First-principles data

CrB-type SrSi by r2SCAN+rVV10 → volume 27 Å³ per atom; vs experimental value: volume 27.64 Å³/atom (diffraction)
orthorhombic Ba3IrO5 (Immm, no. 71) by r2SCAN → volume 17 Å³ per atom
monoclinic Cu2SiTe3 (Cc, no. 9) by HSE06 → volume 26 Å³ per atom
tetragonal Ti4ON (I4_1md, no. 109) by r2SCAN → volume 12 Å³ per atom
tetragonal CrPd5PtTe2 (I4mm, no. 107) by r2SCAN → volume 18 Å³ per atom
Hf2V2C3 (R-3m) by r2SCAN → volume 12 Å³ per atom
trigonal SrGe4O9 (P321, no. 150) by r2SCAN → volume 13 Å³ per atom; vs experimental value: volume 12.60 Å³/atom (293 K, diffraction)
Zr4Sb2O11 (C2/c) by r2SCAN → volume 15 Å³ per atom
hexagonal Mg3Ir (P6_3/mmc, no. 194) by r2SCAN → volume 18 Å³ per atom; vs experimental value: volume 18.43 Å³/atom (diffraction)
orthorhombic CaTi2N3 (Immm, no. 71) by revTPSS → volume 12 Å³ per atom
monoclinic OsPt15B16 (Cm, no. 8) by r2SCAN → volume 12 Å³ per atom
monoclinic Mn7Si3O14 (P2_1, no. 4) by r2SCAN+U → volume 11 Å³ per atom
trigonal SnSb4Se7 (P-3m1, no. 164) by HSE06+D3 → volume 26 Å³ per atom
Cu16Al15SbSe16S16 (C2) by r2SCANh → volume 20 Å³ per atom
PbZn15Be16Se32 (I-4) by B3LYP → volume 21 Å³ per atom
hexagonal SiO2 (P6_222, no. 180) by r2SCAN → volume 14 Å³ per atom; vs experimental value: volume 13.23 Å³/atom (diffraction)
orthorhombic LaSn2 (Cmcm, no. 63) by r2SCAN+rVV10 → volume 30 Å³ per atom
orthorhombic Sc3Ge7 (Cmmm, no. 65) by PBEsol → volume 18 Å³ per atom
CaCu7P8N16 (I-4) by B3LYP → volume 10 Å³ per atom
tetragonal Cu2HgSiTe4 (I-42m, no. 121) by HSE06+D3 → volume 27 Å³ per atom
trigonal DyFe2Al (P-3m1, no. 164) by r2SCAN → volume 17 Å³ per atom
tetragonal HoScRh8B8 (P-4m2, no. 115) by r2SCAN → volume 11 Å³ per atom
rhombohedral Sm3AlO6 (R-3, no. 148) by r2SCAN → volume 14 Å³ per atom
orthorhombic Li2GeOS2 (Cmc2_1, no. 36) by r2SCAN → volume 17 Å³ per atom
orthorhombic Ca4PtZn3 (Pmm2, no. 25) by r2SCAN → volume 25 Å³ per atom
triclinic BaGa2SiS6 (P1, no. 1) by r2SCAN → volume 23 Å³ per atom
Zn5TeSe4 (I-4) by r2SCAN → volume 24 Å³ per atom
MgCd2S3 (Cmc21) by r2SCANh → volume 24 Å³ per atom
Hg7Cd8ReTe8S8 (P1) by r2SCAN+rVV10 → volume 29 Å³ per atom
orthorhombic La2Co2Ga (Immm, no. 71) by r2SCAN → volume 21 Å³ per atom
triclinic LiTeBr4 (P-1, no. 2) by r2SCAN+rVV10 → volume 30 Å³ per atom
orthorhombic ZrNb2C2 (Immm, no. 71) by r2SCAN → volume 14 Å³ per atom